Task: estimate the DFT (PBEsol) result for β′-AuZn.
Answer: volume 15.3 Å³/atom
Measurements on it find a volume of 16.23 Å³/atom (diffraction).

Task: estimate the r2SCAN+rVV10 result for silicon.
Answer: Poisson's ratio (Hill average) 0.219, Vickers hardness (empirical estimate) 10.33 GPa, longitudinal speed of sound in a polycrystal 9.041 km/s, transverse speed of sound in a polycrystal 5.421 km/s and elastic Debye temperature 657.5 K
As measured, Si (Fd-3m) has a Poisson's ratio of 0.22 (298 K), a microindentation hardness of 1150 kgf/mm², a longitudinal speed of sound of 9.05 km/s, a transverse speed of sound of 5.41 km/s and a Debye temperature of 645 K (cubic, single crystal).

Task: estimate the DFT (PBEsol) result for P2RuZn in R3m (+1.6% equibiaxial strain in (0001)).
Answer: volume 18.7 Å³/atom

Q: What does DFT (PBEsol) give for Mg3As2 in Pn-3m (+2.4% biaxial strain in the (001) plane, other dimensions held)?
A: The computed smallest direct gap is 0.419 eV.
Experimentally, unstrained Mg3As2 (cubic, Ia-3) has a band gap of 2.6 eV.

Q: What does PBE+D3(BJ) give for rhombohedral tungsten disulfide?
A: The volume is 17.4 Å³/atom.
As measured, it has a volume of 17.74 Å³/atom (diffraction).

Q: What does optB88-vdW give for AlB3N2P2 in Pmm2?
A: The mean electron effective mass is 0.55 m_e.

Task: estimate the GFN1-xTB (tight binding) result for C7GeSi6 in R3m (-0.5% [11-20] uniaxial strain) (remark: doubtful).
Answer: mean electron effective mass 0.52 m_e

Task: estimate the DFT (PBE) result for layered LiO2Ti (at the lattice parameters of LiMoO2).
Answer: density of states within about 0.2 eV of the Fermi level 0.331 states/eV per atom and mean Fermi velocity 4.459 10⁵ m/s

Task: estimate the DFT (PBEsol) result for praseodymium cuprate in I4/mmm (uniaxial ε_[100] = -3%, ε⊥ = 0).
Answer: net magnetic moment 0.50 μB/atom

Q: What does DFT (PBEsol) give for Ge2NbSi2Ti in C2?
A: The lattice constant a is 4.879 Å, the lattice constant b is 8.413 Å, the lattice constant c is 4.976 Å, the density is 6.373 g/cm³, the mean distance to the nearest neighbour is 2.575 Å and the β of the conventional cell is 119.2 °.

Q: What does EAM (force field) give for TiW in P2_1/m (+0.5% equibiaxial strain in (001)) (remark: without LO-TO splitting)?
A: The highest zone-center phonon frequency is 304 cm-1.

Task: estimate the r2SCAN meta-GGA result for cubic perovskite barium titanate (Pmmm initial structure).
Answer: computed smallest direct gap 2.321 eV
As measured, it has a band gap of 3.41 eV (thermal gap from high-temperature equilibrium conductivity (above 600 C), conductivity minimum vs PO2).